Relaxed structures from a DFT study of C on O's site in Ga2O3 (R-3c)

They can include metastable forms and reference structures, such as a clean host or a free molecule. Learned potentials proposed many of the starting structures, and made any amorphous part.

A periodic cell (CGa76O113, charge +5, atomic moments summing to 0.7 μB), relaxed in r2SCAN:
190
Lattice="7.4783 10.0743 4.4812 12.4638 -1.4392 -4.4812 -4.9855 11.5135 -4.4812" pbc="T T T"
Ga 7.467 10.081 -8.423
O 5.683 10.169 -7.861
O 8.287 8.521 -7.816
O 8.441 11.558 -7.815
Ga 10.041 11.667 -6.574
Ga 7.531 7.153 -6.524
Ga 4.858 11.496 -6.528
O 9.201 4.454 -5.612
O 6.517 5.81 -5.604
O 11.455 5.756 -5.59
O 4.237 7.104 -5.603
O 9.185 7.116 -5.601
O 1.722 8.774 -5.598
O 11.646 8.763 -5.595
O 6.721 8.941 -5.621
O 4.004 10.077 -5.601
C 7.246 10.073 -5.601
O 6.723 11.206 -5.582
O 1.719 11.387 -5.61
O 11.652 11.395 -5.604
O 4.232 13.041 -5.599
O 9.191 13.028 -5.6
O 6.513 14.33 -5.598
O 11.47 14.389 -5.62
O 9.211 15.683 -5.594
Ga 7.458 4.325 -4.781
Ga 12.464 4.325 -4.782
Ga -0.012 8.623 -4.785
Ga 2.483 12.954 -4.774
Ga 12.461 12.959 -4.774
Ga 9.951 17.268 -4.781
Ga 4.855 8.652 -4.678
Ga 7.533 12.995 -4.682
Ga 10.038 8.479 -4.628
Ga 12.445 1.515 -4.163
Ga 9.974 5.671 -4.176
Ga 4.982 5.776 -4.191
Ga -2.436 10.043 -4.164
Ga 2.417 10.097 -4.185
Ga 12.442 10.076 -4.188
Ga 4.991 14.371 -4.186
Ga 10.006 14.428 -4.18
Ga 12.386 18.666 -4.177
O 8.406 -0.026 -3.395
O 8.221 2.99 -3.362
O 13.234 3.027 -3.355
O 5.971 4.343 -3.365
O 10.954 4.259 -3.358
O 8.243 5.595 -3.365
O 13.208 5.61 -3.362
O 3.25 5.652 -3.365
O 0.737 7.335 -3.363
O 5.734 7.371 -3.39
O -1.514 8.605 -3.356
O 8.441 8.59 -3.387
O 13.404 8.632 -3.362
O 10.668 9.925 -3.414
O 0.697 9.96 -3.362
O 3.196 11.646 -3.358
O 8.293 11.63 -3.387
O 13.184 11.646 -3.362
O 5.996 12.918 -3.384
O 0.949 12.97 -3.359
O 10.966 12.984 -3.366
O 3.253 14.24 -3.359
O -1.748 14.332 -3.418
O 13.23 14.275 -3.362
O 5.747 15.935 -3.362
O 10.753 15.988 -3.367
O 15.74 15.958 -3.39
O 8.459 17.264 -3.365
O 10.682 18.586 -3.361
O 10.716 1.261 -3.333
O 10.708 7.252 -3.306
O 3.422 8.673 -3.331
O 5.685 9.98 -3.341
O -1.796 11.666 -3.307
O 8.268 14.259 -3.336
O 13.476 17.304 -3.339
Ga 7.47 10.071 -2.78
Ga 7.459 7.116 -2.559
Ga 10.036 11.547 -2.558
Ga 9.948 2.846 -2.525
Ga 4.989 2.904 -2.548
Ga 14.966 2.955 -2.543
Ga -2.472 7.156 -2.542
Ga 2.457 7.195 -2.537
Ga 12.481 7.165 -2.523
Ga -0.02 11.532 -2.528
Ga 14.921 11.516 -2.538
Ga 4.907 11.56 -2.548
Ga 2.499 15.811 -2.538
Ga 7.479 15.845 -2.535
Ga 12.482 15.843 -2.53
Ga 9.901 20.137 -2.537
Ga 4.968 0.018 -1.955
Ga 2.503 4.343 -1.952
Ga -0.02 8.64 -1.95
Ga 14.921 8.64 -1.951
Ga 0.01 17.267 -1.956
Ga 7.482 4.298 -1.946
Ga 12.444 4.293 -1.94
Ga 9.985 8.571 -1.879
Ga 4.912 8.651 -1.903
Ga 17.429 12.94 -1.949
Ga 2.462 12.956 -1.942
Ga 7.508 13.008 -1.902
Ga 12.464 12.974 -1.946
Ga 4.987 17.247 -1.948
Ga 9.969 17.271 -1.949
O 6.746 8.64 -1.26
O 9.079 10.155 -1.258
O 6.6 11.428 -1.253
O 16.679 8.48 -1.154
O 4.221 1.575 -1.13
O 1.48 2.9 -1.143
O 6.492 2.879 -1.124
O -0.772 4.153 -1.114
O 4.234 4.2 -1.127
O 9.217 4.156 -1.12
O 1.728 5.893 -1.123
O 6.714 5.917 -1.131
O 11.704 5.865 -1.118
O 16.717 5.897 -1.121
O 3.993 7.204 -1.118
O 8.959 7.17 -1.101
O 13.962 7.192 -1.121
O 1.71 8.512 -1.125
O 11.698 8.501 -1.115
O 4.209 10.236 -1.092
O 14.179 10.209 -1.121
O 1.467 11.521 -1.119
O 11.448 11.492 -1.135
O 16.454 11.512 -1.129
O 4.247 12.812 -1.124
O 9.237 12.814 -1.105
O 14.187 12.829 -1.122
O 1.728 14.52 -1.12
O 6.716 14.523 -1.112
O 11.721 14.545 -1.122
O 3.996 15.824 -1.115
O 8.989 15.837 -1.128
O 1.73 17.136 -1.131
O 6.715 17.136 -1.122
O 4.241 18.852 -1.14
O 6.455 20.178 -1.109
Ga 2.508 1.502 -0.363
Ga 9.977 5.719 -0.29
Ga 4.974 5.769 -0.302
Ga 2.446 10.078 -0.292
Ga 12.453 10.065 -0.296
Ga 17.373 10.065 -0.339
Ga 4.984 14.397 -0.293
Ga 9.984 14.421 -0.296
Ga 2.515 18.655 -0.342
Ga 7.469 10.077 -0.162
Ga 5.011 2.91 0.278
Ga 7.504 7.142 0.302
Ga 2.468 7.208 0.285
Ga 12.455 7.175 0.296
Ga 4.91 11.515 0.308
Ga 14.914 11.525 0.288
Ga 9.993 11.569 0.299
Ga 2.495 15.805 0.293
Ga 7.483 15.84 0.291
O 5.752 4.48 1.109
O 8.47 5.73 1.126
O 3.495 5.802 1.119
O 10.723 7.041 1.112
O 5.774 7.131 1.116
O 3.211 8.774 1.108
O 8.236 8.752 1.116
O 13.161 8.768 1.126
O 5.941 10.076 1.118
O 10.866 10.078 1.119
O 3.201 11.386 1.125
O 8.236 11.401 1.12
O 13.175 11.385 1.108
O 5.766 13.018 1.124
O 10.733 13.111 1.122
O 3.481 14.369 1.116
O 8.471 14.411 1.109
O 5.75 15.661 1.128
Ga 4.915 8.635 1.93
Ga 9.99 8.584 1.939
Ga 7.5 13.008 1.936
Ga 7.469 10.075 2.397
O 6.599 8.724 3.491
O 9.077 9.995 3.497
O 6.745 11.508 3.502

A periodic cell (CGa32O47, charge +5, net moment 1 μB), relaxed in HSE06 with forces of up to 0.20 eV/Å left:
80
Lattice="-4.9855 -8.6352 0 -9.971 0 0 -4.9855 -2.8784 -8.9624" pbc="T T T"
Ga -14.902 -8.621 -8.642
Ga -9.892 -8.578 -8.609
Ga -12.394 -4.373 -8.608
Ga -7.508 -4.299 -8.629
Ga -4.943 -2.864 -8.463
O -16.659 -8.686 -7.875
O -6.707 -2.739 -7.87
O -13.967 -10.095 -7.846
O -8.936 -10.057 -7.824
O -11.635 -8.775 -7.837
O -14.129 -7.054 -7.841
O -9.163 -7.054 -7.753
O -11.438 -5.767 -7.751
O -6.451 -5.691 -7.84
O -14.136 -4.427 -7.826
O -9.184 -4.44 -7.757
O -11.711 -2.756 -7.808
Ga -12.401 -7.236 -6.989
Ga -7.407 -7.104 -6.99
Ga -9.981 -2.886 -6.984
Ga -17.347 -9.909 -6.579
Ga -12.529 -10.104 -6.52
Ga -14.836 -5.77 -6.509
Ga -9.94 -5.772 -6.252
O -10.688 -10.384 -5.554
O -15.726 -10.2 -5.626
O -13.162 -8.53 -5.621
O -8.204 -8.547 -5.579
O -15.885 -7.129 -5.625
O -13.187 -5.846 -5.574
O -5.704 -4.005 -5.598
O -8.428 -2.877 -5.575
C -5.194 -2.877 -5.575
O -10.899 -7.259 -5.524
O -8.175 -5.86 -5.529
O -10.742 -4.191 -5.527
Ga -14.926 -8.618 -4.899
Ga -9.851 -8.619 -4.642
Ga -12.362 -4.479 -4.574
Ga -7.544 -4.283 -4.63
Ga -12.393 -7.283 -4.16
Ga -7.415 -7.15 -4.161
Ga -9.981 -2.867 -4.168
O -6.451 -8.62 -3.403
O -14.146 -7.33 -3.395
O -9.184 -1.31 -3.394
O -11.436 -8.698 -3.311
O -9.142 -7.332 -3.31
O -11.674 -5.698 -3.276
O -6.651 -5.609 -3.314
O -8.981 -4.293 -3.305
O -3.949 -4.329 -3.33
O -11.708 -2.993 -3.344
O -6.704 -3.011 -3.278
O -4.164 -1.322 -3.324
Ga -4.939 -2.885 -2.687
Ga -9.916 -5.767 -2.51
Ga -4.906 -5.806 -2.543
Ga -7.508 -1.454 -2.521
Ga -2.42 -1.378 -2.545
Ga -14.915 -8.635 -2.17
Ga -9.92 -8.607 -1.871
Ga -7.466 -4.32 -1.862
Ga -12.399 -4.34 -1.838
O -5.649 -4.339 -1.176
O -3.327 -2.771 -1.176
O -5.848 -1.527 -1.159
O -8.176 -8.795 -1.109
O -10.679 -7.07 -1.088
O -13.441 -5.755 -1.094
O -8.418 -5.756 -1.093
O -10.678 -4.444 -1.101
O -8.178 -2.718 -1.079
O -13.291 -8.745 -1.015
O -5.648 -7.184 -1.009
O -10.835 -1.351 -1.03
Ga -12.399 -7.17 -0.353
Ga -7.466 -7.192 -0.325
Ga -9.921 -2.904 -0.318
Ga -4.946 -2.875 -0.019

A periodic cell (CGa32O47, charge +5, net moment 1 μB), relaxed in DD-RSH-CAM:
80
Lattice="-4.9855 -8.6352 0 -9.971 0 0 -4.9855 -2.8784 -8.9624" pbc="T T T"
Ga -14.899 -8.618 -8.648
Ga -9.886 -8.576 -8.613
Ga -12.396 -4.375 -8.612
Ga -7.508 -4.292 -8.637
Ga -4.943 -2.86 -8.475
O -16.651 -8.679 -7.873
O -6.709 -2.732 -7.885
O -13.965 -10.091 -7.843
O -8.926 -10.056 -7.844
O -11.631 -8.771 -7.836
O -14.128 -7.051 -7.839
O -9.162 -7.047 -7.755
O -11.435 -5.765 -7.75
O -6.454 -5.688 -7.843
O -14.143 -4.43 -7.843
O -9.183 -4.439 -7.76
O -11.709 -2.758 -7.805
Ga -12.398 -7.236 -6.985
Ga -7.406 -7.097 -6.986
Ga -9.981 -2.887 -6.979
Ga -17.334 -9.892 -6.592
Ga -12.539 -10.1 -6.526
Ga -14.835 -5.775 -6.521
Ga -9.941 -5.773 -6.255
O -10.716 -10.39 -5.554
O -15.721 -10.198 -5.63
O -13.165 -8.525 -5.622
O -8.207 -8.549 -5.578
O -15.886 -7.129 -5.628
O -13.19 -5.844 -5.574
O -5.732 -3.999 -5.598
O -8.432 -2.877 -5.574
C -5.234 -2.877 -5.575
O -10.901 -7.259 -5.523
O -8.177 -5.866 -5.529
O -10.737 -4.194 -5.521
Ga -14.927 -8.616 -4.896
Ga -9.849 -8.613 -4.631
Ga -12.349 -4.496 -4.56
Ga -7.553 -4.289 -4.623
Ga -12.392 -7.29 -4.165
Ga -7.412 -7.151 -4.167
Ga -9.98 -2.866 -4.172
O -6.449 -8.621 -3.402
O -14.145 -7.336 -3.394
O -9.184 -1.31 -3.391
O -11.439 -8.7 -3.31
O -9.14 -7.333 -3.313
O -11.668 -5.706 -3.277
O -6.647 -5.614 -3.314
O -8.979 -4.296 -3.308
O -3.941 -4.331 -3.31
O -11.706 -2.992 -3.346
O -6.705 -3.019 -3.262
O -4.171 -1.318 -3.308
Ga -4.938 -2.889 -2.676
Ga -9.913 -5.77 -2.503
Ga -4.899 -5.809 -2.539
Ga -7.507 -1.46 -2.514
Ga -2.422 -1.376 -2.541
Ga -14.915 -8.638 -2.174
Ga -9.917 -8.609 -1.874
Ga -7.462 -4.318 -1.865
Ga -12.4 -4.342 -1.839
O -5.644 -4.337 -1.174
O -3.329 -2.772 -1.177
O -5.845 -1.529 -1.158
O -8.176 -8.791 -1.11
O -10.678 -7.071 -1.088
O -13.436 -5.756 -1.094
O -8.416 -5.756 -1.094
O -10.677 -4.443 -1.101
O -8.178 -2.721 -1.079
O -13.292 -8.745 -1.016
O -5.644 -7.186 -1.01
O -10.833 -1.349 -1.033
Ga -12.401 -7.171 -0.35
Ga -7.464 -7.193 -0.321
Ga -9.918 -2.902 -0.317
Ga -4.946 -2.871 -0.014

A periodic cell (CGa32O47, charge +6), relaxed in HSE06 with forces of up to 0.30 eV/Å left:
80
Lattice="-4.9855 -8.6352 0 -9.971 0 0 -4.9855 -2.8784 -8.9624" pbc="T T T"
Ga -14.982 -8.661 -8.71
Ga -9.971 -8.609 -8.735
Ga -12.568 -4.353 -8.662
Ga -7.502 -4.314 -8.656
O -14.027 -10.142 -7.944
O -8.949 -10.03 -7.914
O -11.686 -8.817 -7.878
O -16.713 -8.702 -7.913
O -14.155 -7.108 -7.941
O -11.525 -5.713 -7.863
O -11.755 -2.776 -7.913
O -9.255 -7.068 -7.839
O -6.512 -5.737 -7.833
O -14.275 -4.474 -7.787
O -9.213 -4.445 -7.846
O -6.769 -2.76 -7.827
Ga -4.988 -2.815 -7.52
Ga -12.418 -7.238 -7.087
Ga -10.047 -2.908 -7.055
Ga -7.519 -7.155 -7.042
Ga -12.66 -10.099 -6.572
Ga -17.341 -9.933 -6.606
Ga -14.885 -5.997 -6.588
Ga -9.984 -5.704 -6.355
O -15.736 -10.222 -5.671
O -13.212 -8.55 -5.662
O -11.01 -7.141 -5.659
O -10.419 -10.377 -5.635
O -8.283 -8.534 -5.627
O -15.951 -7.214 -5.639
O -13.28 -5.901 -5.629
O -8.248 -5.881 -5.586
O -10.795 -4.174 -5.61
O -13.557 -2.909 -5.641
O -8.446 -2.913 -5.626
C -4.397 -2.15 -5.004
Ga -14.965 -8.68 -4.826
Ga -9.998 -8.392 -4.804
Ga -12.495 -4.425 -4.719
Ga -7.676 -4.331 -4.632
Ga -12.51 -7.251 -4.223
Ga -7.448 -7.225 -4.202
Ga -10.059 -2.892 -4.217
O -4.173 -1.699 -3.813
O -11.423 -8.695 -3.455
O -6.518 -8.684 -3.402
O -14.206 -7.427 -3.407
O -9.206 -7.402 -3.357
O -11.746 -5.699 -3.383
O -6.741 -5.63 -3.417
O -4.081 -4.437 -3.404
O -11.765 -3.062 -3.388
O -6.776 -3.055 -3.413
O -9.266 -1.355 -3.403
O -9.078 -4.319 -3.334
Ga -5.014 -5.912 -2.627
Ga -10.017 -5.783 -2.574
Ga -5.074 -3.07 -2.632
Ga -7.538 -1.454 -2.643
Ga -2.36 -1.488 -2.516
Ga -14.949 -8.683 -2.006
Ga -10.012 -8.56 -1.888
Ga -12.476 -4.419 -1.95
Ga -7.582 -4.344 -1.892
O -5.783 -1.6 -1.425
O -3.426 -2.824 -1.323
O -8.253 -8.854 -1.209
O -13.204 -8.834 -1.153
O -10.777 -7.064 -1.153
O -5.755 -7.113 -1.154
O -13.515 -5.8 -1.167
O -8.501 -5.805 -1.168
O -10.766 -4.48 -1.15
O -5.765 -4.346 -1.216
O -8.252 -2.733 -1.125
O -10.978 -1.456 -1.092
Ga -12.499 -7.215 -0.406
Ga -7.508 -7.221 -0.418
Ga -10.009 -2.936 -0.399
Ga -5.011 -2.861 -0.075

A periodic cell (CGa32O47, charge +5, atomic moments summing to 0.7 μB), relaxed in HSE06 with forces of up to 0.20 eV/Å left:
80
Lattice="-4.9855 -8.6352 0 -9.971 0 0 -4.9855 -2.8784 -8.9624" pbc="T T T"
Ga -14.901 -8.621 -8.638
Ga -9.892 -8.578 -8.606
Ga -12.394 -4.374 -8.604
Ga -7.509 -4.3 -8.625
Ga -4.943 -2.866 -8.459
O -16.659 -8.685 -7.875
O -6.707 -2.741 -7.865
O -13.967 -10.095 -7.847
O -8.937 -10.059 -7.82
O -11.634 -8.774 -7.838
O -14.128 -7.054 -7.842
O -9.162 -7.054 -7.753
O -6.451 -5.691 -7.841
O -14.136 -4.426 -7.822
O -9.185 -4.439 -7.757
O -11.712 -2.757 -7.808
O -11.438 -5.767 -7.75
Ga -12.401 -7.235 -6.99
Ga -7.407 -7.106 -6.992
Ga -9.98 -2.885 -6.986
Ga -17.35 -9.909 -6.577
Ga -12.526 -10.105 -6.517
Ga -14.837 -5.767 -6.505
Ga -9.941 -5.772 -6.248
O -10.684 -10.38 -5.555
O -15.73 -10.202 -5.625
O -13.161 -8.531 -5.621
O -8.205 -8.547 -5.579
O -15.885 -7.127 -5.624
O -13.188 -5.846 -5.573
O -5.7 -4.009 -5.598
O -8.426 -2.876 -5.574
C -5.184 -2.877 -5.575
O -10.9 -7.26 -5.523
O -8.174 -5.859 -5.529
O -10.745 -4.19 -5.528
Ga -14.927 -8.618 -4.903
Ga -9.852 -8.621 -4.645
Ga -12.364 -4.478 -4.576
Ga -7.541 -4.282 -4.634
Ga -12.393 -7.281 -4.157
Ga -7.416 -7.151 -4.16
Ga -9.98 -2.867 -4.166
O -6.452 -8.619 -3.404
O -14.147 -7.33 -3.396
O -9.185 -1.31 -3.395
O -11.437 -8.698 -3.31
O -9.142 -7.331 -3.309
O -11.675 -5.698 -3.275
O -6.65 -5.609 -3.314
O -8.982 -4.293 -3.305
O -3.951 -4.328 -3.335
O -11.71 -2.992 -3.344
O -6.704 -3.01 -3.283
O -4.164 -1.323 -3.328
Ga -4.94 -2.884 -2.691
Ga -9.916 -5.767 -2.512
Ga -4.906 -5.807 -2.546
Ga -7.509 -1.453 -2.524
Ga -2.419 -1.377 -2.548
Ga -14.915 -8.635 -2.17
Ga -9.92 -8.606 -1.87
Ga -7.466 -4.32 -1.861
Ga -12.398 -4.341 -1.836
O -5.648 -4.339 -1.176
O -3.327 -2.771 -1.175
O -5.849 -1.527 -1.158
O -8.175 -8.796 -1.109
O -10.679 -7.07 -1.087
O -13.442 -5.755 -1.094
O -8.417 -5.755 -1.093
O -10.678 -4.444 -1.101
O -8.177 -2.718 -1.08
O -13.291 -8.745 -1.016
O -5.647 -7.184 -1.009
O -10.835 -1.35 -1.03
Ga -12.398 -7.17 -0.353
Ga -7.467 -7.192 -0.327
Ga -9.921 -2.906 -0.32
Ga -4.946 -2.875 -0.019

A periodic cell (CGa32O47, charge +6), relaxed in DD-RSH-CAM with forces of up to 0.16 eV/Å left:
80
Lattice="-4.9855 -8.6352 0 -9.971 0 0 -4.9855 -2.8784 -8.9624" pbc="T T T"
Ga -14.983 -8.662 -8.715
Ga -9.963 -8.603 -8.747
Ga -12.578 -4.355 -8.662
Ga -7.499 -4.303 -8.647
O -14.028 -10.143 -7.942
O -8.945 -10.026 -7.925
O -11.681 -8.812 -7.887
O -16.708 -8.702 -7.907
O -14.157 -7.109 -7.942
O -11.522 -5.712 -7.867
O -11.754 -2.777 -7.917
O -9.252 -7.061 -7.845
O -6.514 -5.733 -7.831
O -14.276 -4.465 -7.783
O -9.215 -4.442 -7.846
O -6.766 -2.752 -7.825
Ga -4.984 -2.805 -7.51
Ga -12.414 -7.241 -7.088
Ga -7.519 -7.151 -7.037
Ga -10.054 -2.91 -7.048
Ga -12.674 -10.096 -6.584
Ga -17.338 -9.927 -6.612
Ga -14.879 -6.007 -6.597
Ga -9.987 -5.704 -6.36
O -15.735 -10.222 -5.67
O -13.216 -8.55 -5.668
O -11.009 -7.145 -5.665
O -10.386 -10.376 -5.633
O -8.28 -8.53 -5.627
O -15.952 -7.215 -5.64
O -13.276 -5.903 -5.629
O -8.256 -5.882 -5.588
O -10.798 -4.178 -5.612
O -13.53 -2.888 -5.629
O -8.45 -2.914 -5.63
C -4.38 -2.147 -5.003
Ga -14.966 -8.679 -4.823
Ga -9.996 -8.389 -4.795
Ga -12.491 -4.427 -4.709
Ga -7.694 -4.336 -4.621
Ga -12.51 -7.255 -4.234
Ga -7.449 -7.227 -4.205
Ga -10.065 -2.892 -4.222
O -4.18 -1.716 -3.809
O -11.43 -8.695 -3.461
O -6.518 -8.69 -3.401
O -14.208 -7.43 -3.412
O -9.206 -7.405 -3.354
O -11.748 -5.704 -3.385
O -6.739 -5.635 -3.423
O -4.073 -4.443 -3.39
O -11.763 -3.062 -3.383
O -6.791 -3.066 -3.39
O -9.268 -1.357 -3.405
O -9.088 -4.326 -3.335
Ga -5.012 -5.917 -2.624
Ga -10.023 -5.785 -2.566
Ga -5.078 -3.073 -2.629
Ga -7.54 -1.454 -2.637
Ga -2.364 -1.492 -2.499
Ga -14.95 -8.686 -2.016
Ga -12.483 -4.421 -1.955
Ga -10.008 -8.56 -1.889
Ga -7.583 -4.338 -1.89
O -5.779 -1.6 -1.436
O -3.431 -2.826 -1.329
O -13.205 -8.836 -1.159
O -8.251 -8.847 -1.202
O -10.775 -7.066 -1.154
O -5.754 -7.113 -1.162
O -13.509 -5.803 -1.165
O -8.502 -5.801 -1.168
O -5.763 -4.34 -1.218
O -10.771 -4.484 -1.149
O -8.26 -2.736 -1.118
O -10.98 -1.456 -1.092
Ga -12.498 -7.22 -0.405
Ga -7.503 -7.216 -0.418
Ga -10.015 -2.937 -0.399
Ga -5.006 -2.854 -0.08

A periodic cell (CGa32O47, charge +5, atomic moments summing to 0.7 μB), relaxed in DD-RSH-CAM with forces of up to 0.41 eV/Å left:
80
Lattice="-4.9855 -8.6352 0 -9.971 0 0 -4.9855 -2.8784 -8.9624" pbc="T T T"
Ga -14.9 -8.619 -8.642
Ga -9.89 -8.579 -8.61
Ga -12.395 -4.374 -8.609
Ga -7.508 -4.297 -8.629
Ga -4.944 -2.865 -8.469
O -16.658 -8.68 -7.881
O -6.708 -2.734 -7.88
O -13.965 -10.093 -7.848
O -8.927 -10.061 -7.836
O -11.632 -8.773 -7.836
O -14.131 -7.049 -7.839
O -9.159 -7.049 -7.763
O -11.435 -5.77 -7.759
O -6.449 -5.686 -7.839
O -14.139 -4.427 -7.835
O -9.189 -4.436 -7.767
O -11.706 -2.754 -7.813
Ga -12.4 -7.235 -6.985
Ga -7.408 -7.097 -6.987
Ga -9.981 -2.886 -6.98
Ga -17.337 -9.894 -6.595
Ga -12.534 -10.103 -6.526
Ga -14.835 -5.765 -6.509
Ga -9.939 -5.774 -6.26
O -10.703 -10.385 -5.553
O -15.726 -10.197 -5.629
O -13.167 -8.528 -5.626
O -8.205 -8.544 -5.587
O -15.886 -7.131 -5.627
O -13.185 -5.846 -5.57
O -5.722 -4.01 -5.601
O -8.433 -2.873 -5.576
C -5.211 -2.88 -5.576
O -10.899 -7.259 -5.52
O -8.18 -5.86 -5.524
O -10.738 -4.196 -5.52
Ga -14.927 -8.617 -4.893
Ga -9.849 -8.618 -4.639
Ga -12.349 -4.494 -4.56
Ga -7.551 -4.279 -4.628
Ga -12.394 -7.288 -4.162
Ga -7.415 -7.149 -4.164
Ga -9.981 -2.867 -4.168
O -6.451 -8.618 -3.4
O -14.145 -7.332 -3.389
O -9.189 -1.309 -3.39
O -11.436 -8.696 -3.311
O -9.14 -7.333 -3.311
O -11.671 -5.706 -3.271
O -6.649 -5.606 -3.315
O -8.981 -4.295 -3.305
O -3.939 -4.33 -3.316
O -11.705 -2.995 -3.337
O -6.705 -3.012 -3.272
O -4.171 -1.32 -3.313
Ga -4.938 -2.888 -2.681
Ga -9.912 -5.771 -2.504
Ga -4.903 -5.806 -2.538
Ga -7.51 -1.455 -2.519
Ga -2.422 -1.378 -2.543
Ga -14.917 -8.635 -2.171
Ga -9.919 -8.608 -1.874
Ga -7.465 -4.319 -1.867
Ga -12.396 -4.344 -1.834
O -5.646 -4.335 -1.177
O -3.329 -2.772 -1.174
O -5.849 -1.534 -1.161
O -8.173 -8.796 -1.111
O -10.676 -7.072 -1.088
O -13.441 -5.757 -1.093
O -8.415 -5.755 -1.094
O -10.675 -4.446 -1.1
O -8.178 -2.721 -1.08
O -13.295 -8.75 -1.014
O -5.646 -7.189 -1.006
O -10.835 -1.347 -1.025
Ga -12.399 -7.173 -0.355
Ga -7.467 -7.191 -0.325
Ga -9.92 -2.904 -0.316
Ga -4.945 -2.874 -0.019
